Simulation summary

formula; symmetry; system; expt.; theory; result
potassium copper hafnium sulfide KCuHfS3; #63; (001) face; -; r²SCAN; γ_surf 0.53 J/m2
CaGeO3; #15; -; CaGeO3 (orthorhombic perovskite, Pnma): bulk modulus 194 GPa (single crystal, high-pressure single-crystal X-ray diffraction); r²SCAN; B0 95 GPa
magnesium zinc selenide MgZnSe2; #115; -; -; r²SCAN; "crystallographic density Dx 4.21 g/cc; decomposition energy ΔEd (compound minus competing phases) 18 meV per atom; cohesive energy per atom 3.20 eV/atom"
α-FeP4; -; -; band gap 0.32 eV (monoclinic, 300 K, thermal gap, twice the resistivity activation energy, resistivity vs temperature); HSE06; calculated Eg^dir 2.14 eV